Crystal & Space group & Case & Functional & Remark & Result & experiment \\
\hline
Zr2S3O & Pmc21 & - & GGA-PBEsol & - & formation energy per atom -1.99 eV per atom & - \\
SnGe3Si2N8 & Pm & gallium substitutional on silicon (site 1 of 2), 1 in 4 & PET-OMat-S (machine-learned potential) & - & energy of substitution 2.40 eV & - \\
Y2Se2HI & Pmm2 & Br substituting for Se (10-fold site), 1 in 8 & SevenNet-l3i5 (machine-learned potential) & doubtful: it relaxed to a cell whose proportions differ from the given one's by over 8% & energy of substitution 0.49 eV & - \\
FeB-type TiSi(0 0 1) slab & Pnma & 19.9 Å film & r²SCAN & - & D(E) averaged from about 0.2 eV below to about 0.2 eV above EF 0.546 states/eV per atom & - \\
ordered NiGe0.5Si0.5 & P21/m & - & WC & - & D(E) averaged from about 0.2 eV below to about 0.2 eV above EF 0.288 states/eV per atom & - \\
Zn2MgO3 & P1 & neutral vacancy on the zinc sublattice (site 1 of 4), 24-atom cell & GGA-PBE & - & average nearest-neighbor outward relaxation at the defect site 0.194 angstrom; largest host-atom relaxation distance 0.209 angstrom & - \\
Ga2NbTi & Pmmm & - & r²SCAN & - & D(E) averaged from about 0.2 eV below to about 0.2 eV above EF 0.434 states/eV per atom; mean Fermi speed 5.223 10⁵ m/s & - \\
InSb & - & (100) slab, about 14 Å thick, with As for the outermost Sb & GGA-PBEsol & - & D(E) averaged from about 0.2 eV below to about 0.2 eV above EF 0.435 states/eV per atom & - \\
Sn2HfS5Se & Cm & freestanding sheet, 2 layers & PBE+D3(BJ) & - & cleavage energy Ecl 0.35 J/m^2 & - \\
InAl2ScN4 & Cm & - & revTPSS & doubtful: it includes the strain energy of another functional's geometry & mixing enthalpy with respect to C2/m Sc3InN4 and C2/m Al3InN4 56.51 meV per atom & - \\
HgGa(0 0 1) slab & P213 & 8.6 Å film & DFT-LDA & - & vacuum work function 4.58 eV & - \\
β-Si3N4 & - & carbon substitutional on nitrogen (site 2 of 2), 6.25% C & revPBE+D3 & - & total magnetization of the cell 1 Bohr magnetons; largest local spin magnetic moment μ_spin 0.550 Bohr magnetons & - \\
InSc5O9 & Cm & - & r²SCAN & - & me* 1.14 m₀ & - \\
beta-Li3PO4 & - & - & HSE06@PBE & - & calculated widest gap in the density of states around EF 7.693 eV; calculated energy of the lowest unoccupied state relative to the highest occupied state 7.693 eV & Li3PO4 (Pnma): optical gap 8.16 eV (single crystal, 293 K, optical absorption edge at K = 100 cm-1) \\
FePTe3 & C2/m & freestanding sheet, 1 layer & RPBE & - & vacuum work function 4.57 eV & - \\
PbFCl-type ZrOS(1 0 0) slab & - & 10.7 Å film & revPBE & - & IP 5.59 eV & - \\
Ga2CS & R3m & neutral interstitial hydrogen, 28-atom cell, from the pure elements & PBEsol+D3(BJ) & doubtful: it includes the strain energy of another functional's geometry & energy of formation 0.46 eV & - \\
KLaTi2O6 & P4/mmm & neutral K vacancy, 40-atom cell & DFT-LDA & doubtful & total magnetization of the cell 0.175 Bohr magnetons; largest local spin magnetic moment μ_spin 0.010 Bohr magnetons & - \\
SnPd & Pnma & - & GGA-PBEsol & - & D(E) averaged from about 0.4 eV below to about 0.4 eV above EF 0.262 states/eV per atom & - \\
PbMgNa2 & P63/mmc & - & GGA-PBE & - & formation energy per atom -0.15 eV per atom & - \\
ordered Ge0.625Si0.375 & P3m1 & - & r²SCAN & - & a-axis lattice constant 3.936 angstrom; c-axis lattice parameter 25.85 angstrom & - \\
FeLiSTe & P3m1 & - & SevenNet-0 (machine-learned potential) & - & atomic volume 21.1 Å^3/atom & - \\
InGaSe2 & R3m & - & HSE & - & calculated bandgap 1.14 eV & - \\
CoNiB & Fmmm & under -2.4% of biaxial strain in the (100) plane ({001} on the underlying tetragonal axes) & MS2 & - & D(E) averaged from about 0.4 eV below to about 0.4 eV above EF 0.544 states/eV per atom; electron spin polarization in an energy window around EF -26.03 %; largest local spin magnetic moment μ_spin 1.196 Bohr magnetons & - \\